Computed values

HSE06 hybrid DFT gives LiZrIrPb in F-43m, No. 216 a theoretical energy band gap of 2.0 eV.
HSE06 hybrid DFT predicts that LiLu₂SbO₆ in R3, No. 146 has a theoretical energy band gap of 5.3 eV.
HSE06 hybrid DFT gives K2BiGaF6 in P2/m a theoretical energy band gap of 0.7 eV.
r2SCAN meta-GGA predicts that Th₃NbSn₅ in P6₃/mcm, No. 193 has a theoretical energy band gap of 0.0 eV.
HSE06 hybrid DFT gives lead bismuth oxybromide in Cmcm, No. 63 a theoretical energy band gap of 2.8 eV. In the lab, PbBiO2Br (alloy, I4/mmm) shows a band gap of 2.3 eV (absorption edge in diffuse reflectance at ambient pressure).
r2SCAN+rVV10 predicts that V₂PO₄N in Cc, No. 9 has a theoretical energy band gap of 0.8 eV.
DFT (PBE) gives silver plumbite in C2/c, No. 15 a theoretical energy band gap of 1.4 eV.
DFT (PBE) predicts that Ca₂MnTaO₆ in P2₁/c, No. 14 has a theoretical energy band gap of 0.0 eV.
HSE06 hybrid DFT predicts that SrBiSe₂F in P4/nmm, No. 129 has a theoretical energy band gap of 1.0 eV.
HSE06 hybrid DFT gives Ba₂ZrGeO₆ in Fm-3m, No. 225 a theoretical energy band gap of 5.6 eV.
r2SCAN meta-GGA gives MgIr5B4 in Cmmm a theoretical energy band gap of 0.0 eV.
DD-r2SCANH gives beryllium carbonate in Cc, No. 9 a theoretical energy band gap of 10.5 eV.
HSE06+D3 gives Ba₃Sc₂O₅Br₂ in I4/mmm, No. 139 a theoretical energy band gap of 5.2 eV.
HSE06 hybrid DFT gives zirconium orthogermanate in I4₁/amd, No. 141 a theoretical energy band gap of 6.3 eV.
DD-r2SCANH gives chalcopyrite magnesium silicon diphosphide a theoretical energy band gap of 2.2 eV. As measured, it has a band gap of 2.03 eV (chalcopyrite, 298 K, pseudodirect, E perpendicular to c, photoconductivity).
r2SCAN+U gives Ag₃U₄O₁₃ in Amm2, No. 38 a theoretical energy band gap of 0.0 eV.
r2SCAN+U predicts that Sr₂La₂NiAlO₈ in Cmmm, No. 65 has a theoretical energy band gap of 1.0 eV.
HSE06 hybrid DFT gives Ag2HgO2 in C2/c a theoretical energy band gap of 1.4 eV.
DD-RSH-CAM with spin-orbit coupling predicts that KMgBr₃ in Pnma, No. 62 has a theoretical energy band gap of 6.3 eV.
HSE06 hybrid DFT predicts that Li3TaS4 in I-42m has a theoretical energy band gap of 3.8 eV.
DFT (PBE) gives Gd₆PtAu₂ in P-62m, No. 189 a theoretical energy band gap of 0.0 eV.
DD-RSH-CAM with spin-orbit coupling predicts that BaAgP in P6₃/mmc, No. 194 has a theoretical energy band gap of 0.8 eV.
r2SCAN+rVV10 gives NaNb₂O₄ in Pnnm, No. 58 a theoretical energy band gap of 0.0 eV.
r2SCAN+U predicts that Cs2Mn2V2O9 in R-3m has a theoretical energy band gap of 2.1 eV.